Computed values

As measured, InP (F-43m) has a volume of 25.41 Å³/atom (diffraction). When rock-salt InP [Fm-3m] is calculated with RPBE, the volume per atom is 21.7 A^3/atom. When Ta3N5 [Imm2] (-3% biaxial strain in the (001) plane) is calculated with r2SCAN meta-GGA, the direction-averaged hole mass mh (harmonic mean) is 0.496 mₑ and the direction-averaged in-plane stress σip (positive for tension) is -19.15 GPa. We ran DFT (PBEsol) on MnFeNi2 [Imm2] and found that its volume per atom is 10.6 A^3/atom. When TaReSi [Ima2] ((100) biaxial strain, ε = +1.5%) is calculated with LAK, the DOS near EF (about ±0.4 eV) is 0.398 states/eV per atom. When W2MoVS8 [Pmm2] ((010) biaxial strain, ε = -3%) is calculated with PBE+D3(BJ), the length of lattice vector a is 3.057 Å, the lattice constant b is 12.03 Å, the cell length c is 5.299 Å, the volumetric mass density is 6.571 g/cm³, the average nearest-neighbour interatomic distance is 2.362 Å and the shortest V–neighbor distance in the first coordination shell is 2.326 Å. We ran MS2 on Ga3Al3P4As2 [Pmm2] and found that its calculated direct band gap is 1.814 eV. We ran SevenNet-l3i5 (machine-learned potential) on RbYMn2O6 [P-6m2] and found that its frequency of the lowest Γ-point optical mode (negative values denote imaginary frequencies) is -279.9 cm^-1. When a sheet of PtTe2 is calculated with SCAN, the E_vac − E_CBM is 3.98 eV. We ran TPSS on Sr2TiRuO6 [P4/mmm] and found that its DOS near EF (about ±0.2 eV) is 0.311 states/eV per atom, its electron spin polarization in an energy window around EF is 21.21 % and its maximum local spin moment is 0.796 μB. We ran PW91 on Ruddlesden-Popper Sr2TiO4 [I4/mmm] ((110) biaxial strain, ε = -2%) and found that its E_strain is 9.632 meV atom⁻¹ and its direction-averaged in-plane stress σip (positive for tension) is -5.748 GPa. Measurements on MgGeN2 (Pna21) find a band gap of 4.28 eV (film, optical transmittance). We ran GW (G₀W₀@PBE) on MgGeN2 [P3m1] (external pressure of 4 GPa) and found that its calculated band gap Eg is 1.54 eV. When NaNiF3 (Pnma) is measured, a = 5.53, b = 7.695, c = 5.366 Å (293 K, diffraction, on the paper's own axes). When orthorhombic perovskite NaNiF3 is calculated with PBE+U, the length of lattice vector a is 5.594 Å, the lattice constant b is 7.767 Å and the cell length c is 5.417 Å. When unstrained KCl (Fm-3m) is measured, the band gap is 8.5 eV. When B1 KCl ((001) biaxial strain, ε = -1.2%) is calculated with PBE0@PBE, the calculated band gap Eg is 7.16 eV. When WMo2Si6 [C222] is calculated with DFT (PBEsol), the VRH shear modulus G is 159.6 GPa, the Young's modulus (Voigt–Reuss–Hill average) is 387.5 GPa, the Hill-averaged Poisson ratio is 0.214, the polycrystalline longitudinal sound velocity is 7.609 km/s, the transverse elastic wave velocity in the polycrystal is 4.588 km/s and the Debye temperature (elastic) is 638.3 K. We ran DFT (PBEsol) on ordered ZnS0.5Se0.5 [P-4m2] and found that its volume per atom is 20.8 A^3/atom. When BaSrPb2O6 [P4/mmm] is calculated with DFT (PBE), the volume per atom is 16.1 A^3/atom. When 2H-AuAlO2 [P63/mmc] is calculated with PBEsol+D3(BJ), the volume per atom is 11.0 A^3/atom. We ran r2SCAN+rVV10 on Hf3As2S3 [P-62m] and found that its DOS near EF (about ±0.2 eV) is 0.121 states/eV per atom. When NaCrTeS4 [P2/m] is calculated with DFT (PBE), the direction-averaged hole mass mh (harmonic mean) is 1.455 mₑ and the maximum local spin moment is 2.695 μB. When WGe2 [I4/mmm] (at 3 GPa) is calculated with PET-OMAD-S (machine-learned potential), the frequency of the lowest Γ-point optical mode (negative values denote imaginary frequencies) is 172.9 cm^-1. We ran DFT (PBE) on Sr2HfTiO6 [P4/mmm] (+4.5% biaxial (110) strain at constant perpendicular cell length) (remark: doubtful) and found that its direction-averaged hole mass mh (harmonic mean) is 1.434 mₑ. We ran PBE+D3(BJ) on NbPtS4 [P2/m] and found that its DOS near EF (about ±0.2 eV) is 0.616 states/eV per atom. Experimentally, SrTiO3 (Pm-3m) has a band gap of 3.2 eV (powder, photoelectrochemical photocurrent spectrum). We ran PW91 on cubic SrTiO3 and found that its calculated band gap Eg is 1.81 eV. When RhCoAs [Pnma] (ε_[010] = +3.6%, uniaxial) is calculated with DFT-LDA (remark: doubtful: it includes the strain energy of another functional's geometry), the E_strain is 18.03 meV atom⁻¹. We ran DFT (PBEsol) on In2GaScN4 [I-4] (+2.4% biaxial strain in the (100) plane, other dimensions held) and found that its CBM effective mass is 0.25 mₑ. When TiPd6Ge3Si3 [P3m1] is calculated with r2SCAN meta-GGA (remark: not the ground state), the net spin moment is 0.10 μB/atom. We ran GFN1-xTB (tight binding) on ordered In0.2Al0.8P [R3m] (ε_[0001] = -2%, uniaxial) and found that its E_strain is 3.176 meV atom⁻¹ and its σ (uniaxial, tension positive) is -2.266 GPa. We ran DFT (PBE) on ordered In0.75Al0.25P [Amm2] and found that its volume per atom is 24.9 A^3/atom. When rock-salt ZrN [Fm-3m] is calculated with DFT (PBE) (remark: without LO-TO splitting), the highest-frequency Γ mode without LO–TO splitting is 480 cm^-1. We ran vdW-DF-cx on In2NSb [P-4m2] and found that its volume per atom is 24.5 A^3/atom. When ordered Zr0.25Hf0.75O2 [Cmmm] is calculated with B3LYP, the calculated direct band gap is 5.671 eV. Experiment gives BN (cubic, F-43m) at ambient pressure a band gap of 6.0 eV (uncertainty 0.5 eV, X-ray emission spectra). We ran GW (G₀W₀@PBE) on c-BN (external pressure of 1.5 GPa) (remark: doubtful: the pseudopotential, basis or grid may have caused an error) and found that its calculated band gap Eg is 6.01 eV.